Within PET-OMAD-S (machine-learned potential), Ag2Ga2STe3 (C2) is found to have a volume of 27 Å³/atom.
Within DFT-PBEsol, CuRhSb$_2$Sr (P4/nmm, no. 129) is found to have a volume of 22 Å³/atom.
Within EAM (force field), Ag$_5$Cu$_2$FePd (Fmm2, no. 42) is found to have a volume of 15 Å³/atom.
Cu$_2$In$_2$S$_3$Se$_2$Zn (Cm, no. 8) was studied in DFT-r2SCAN, where its volume equals 22 Å³/atom.
Ir$_2$Mg$_2$Sr (I4/mmm, no. 139) was studied in DFT-PBEsol, where its volume equals 21 Å³/atom.
AuCdIn (F-43m, no. 216) was studied in DFT-r2SCAN, where its volume equals 23 Å³/atom.
Within DFT-PBEsol, Cs4KCuO2Te (P4/mmm) is found to have a volume of 35 Å³/atom.
Cd$_2$Hg$_2$S$_5$Zn (I-4m2, no. 119) was studied in SevenNet-l3i5+D3(BJ) (machine-learned potential), where its volume equals 24 Å³/atom.
Within DFT-PBEsol, O$_6$Se$_2$Ti (P2$_1$/c, no. 14) is found to have a volume of 14 Å³/atom. Experimentally, it has a volume of 13.75 Å³/atom (diffraction).
Al$_3$As$_4$B$_2$In$_3$Sb$_4$ (C2, no. 5) was studied in DFT-PBEsol, where its volume equals 25 Å³/atom.
Cr$_3$MoTi$_2$V$_{10}$ (Pmmm, no. 47) was studied in HISS, where its volume equals 13 Å³/atom.
SbPS (P1) was studied in r²SCAN+rVV10, where its volume equals 26 Å³/atom.